First-principles data

DFT-LDA gives SrCaTiSnO6 (space group I-4, #82) (remark: doubtful) an orientationally averaged effective hole mass (harmonic average) of 2.275 m_0.
PET-OMAD-S (machine-learned potential) gives SbAlN2 (space group Cm, #8) an enthalpy of formation of -0.46 eV per atom.
PET-MAD-S 1.6 (machine-learned potential) predicts that Cs2AgSbBr6 (space group P4/mmm, #123) (P4/mmm order with 33% unlike pairs) has a volume per atom of 36.1 Å^3/atom.
DFT-LDA predicts that Sn3S2Te (space group P-3m1, #164) (remark: without LO-TO splitting) has a highest Γ-point phonon frequency of 222 cm⁻¹.
DFT-LDA predicts that Ru6GeSn (space group R-3m, #166) has a N(E) within ~0.2 eV of E_F of 1.448 states/eV per atom, a spin polarisation in the vicinity of the Fermi level of 4.20 % and a highest spin moment of any atom of 0.341 Bohr magnetons.
DFT (PBE) predicts that ZrCo2 (space group Fd-3m, #227) has a N(E) within ~0.2 eV of E_F of 1.222 states/eV per atom.
Experimentally, unstrained BaZrO3 (cubic perovskite, Pm-3m) has a band gap of 4.8 eV (powder, UV-visible spectroscopy). HSE06@PBE predicts that cubic BaZrO3 (+1% uniaxial strain along [111]) has a calculated energy gap of 4.92 eV.
MACE-MPA-0 (machine-learned potential) gives Ba2Mn3As2O2 (space group I-4m2) (-1% uniaxial strain along [110]) an energy difference ΔE with respect to the unstrained lattice of 0.576 meV atom⁻¹ and an axial stress under uniaxial loading (tensile positive) of -0.862 GPa.
revPBE gives AuAgGa2 (space group Fm-3m, #225) a N(E) within ~0.2 eV of E_F of 0.358 states/eV per atom and an average Fermi velocity of 11.63 10⁵ m/s.
PET-MAD-S 1.6 (machine-learned potential) predicts that CdPbSi (space group P63/mmc, #194) has an enthalpy of formation of 0.47 eV per atom.
DFT (PBEsol) gives CoNi2Si6 (space group P-3m1) (-3% biaxial strain in the (0001) plane) a N(E) within ~0.2 eV of E_F of 0.140 states/eV per atom, an energy difference ΔE with respect to the unstrained lattice of 29.22 meV atom⁻¹ and a mean in-plane stress (negative in compression) of -13.17 GPa.
DFT (PBEsol) gives Zn2HfSnO6 (space group R3) (-2.4% biaxial strain in the (11-20) plane) a unit-cell parameter c of 13.85 Å, a density ρ of 7.857 g/cm³, a mean NN distance of 1.986 Å, a smallest first-neighbour distance of oxygen of 1.963 Å, a first-shell O bond distance (max.) of 2.338 Å and a strain perpendicular to the (11-20) plane of 2.135 %.